Calculated properties

Task: estimate the HISS result for monoclinic MgMn3STe3 in C2 (remark: doubtful).
Answer: mean electron effective mass 0.38 m_e

Task: estimate the PBEsol result for Co4Al3Si in P4/mmm.
Answer: lowest optical phonon at the zone centre (negative if imaginary) 126.9 cm⁻¹

Task: estimate the r2SCAN result for cubic K2LiGaF6 in Fm-3m.
Answer: lattice constant a 7.925 Å, density 3.588 g/cm³ and mean distance to the nearest neighbour 2.097 Å
Experimentally, K2LiGaF6 (Fm-3m) has a = 7.97 Å (powder X-ray diffraction).

Q: What does PET-MAD-S 1.6 (machine-learned potential) give for tetragonal Ba3MgAg2 in P4/mmm?
A: The volume is 35.7 Å³/atom.

Task: estimate the PBEsol result for monoclinic AgAu3Al in Cm (remark: doubtful: the cell and its end members may not have kept one structure).
Answer: energy of mixing from Au4Al and Ag4Al in the I4/m structure -31.71 meV/atom

Task: estimate the PBEsol result for tetragonal PtCo2Pd in P4mm (constrained to the FeCo2Pd lattice).
Answer: lowest optical phonon at the zone centre (negative if imaginary) 123.2 cm⁻¹

Q: What does r2SCAN give for rhombohedral Cd3MgS3Te in R3m?
A: The theoretical smallest direct gap is 1.534 eV.

Task: estimate the evGW0@r²SCAN result for Cd3Hg2S4Te in Imm2 (-3% biaxial strain in the (100) plane).
Answer: theoretical smallest direct gap 0.691 eV

Task: estimate the HSE06 result for orthorhombic CaLaCu4 in Imm2 (constrained to the CaLaAu4 lattice).
Answer: theoretical band gap 0.00 eV

Q: What does PBEsol give for hexagonal tantalum diboride ([11-20] axis strained uniaxially by -2%)?
A: The density of states within about 0.2 eV of the Fermi level is 0.336 states/eV per atom, the mean Fermi velocity is 8.790 10⁵ m/s, the energy relative to the unstrained cell is 6.408 meV/atom and the uniaxial stress, positive in tension is -11.72 GPa.

Q: What does HSE06 give for monoclinic gallium orthoniobate in C2/m (biaxially strained by +1.5% in the (001) plane, cell otherwise fixed)?
A: The theoretical band gap is 5.05 eV.

Q: What does r²SCAN+D3(BJ) give for trigonal RbLiSnCl6 in P312 (under 2 GPa)?
A: The volume is 26.5 Å³/atom.

Q: What does AM05 give for trigonal InAl3N2As2 in P3m1?
A: The density of states within about 0.2 eV of the Fermi level is 0.082 states/eV per atom.

Q: What does optB88-vdW give for Ca2Ga2S5 in P-3m1?
A: The formation energy is -1.49 eV/atom.

Q: What does PBEsol give for orthorhombic titanium(IV) oxide in Pmmn?
A: The volume is 11.5 Å³/atom.
Measurements on TiO2 (P42/mnm) find a volume of 10.41 Å³/atom (diffraction).

Q: What does PBEsol give for hexagonal GaAl2N3 in P63mc (under 12 GPa) (remark: without LO-TO splitting)?
A: The highest zone-center phonon frequency is 888 cm-1.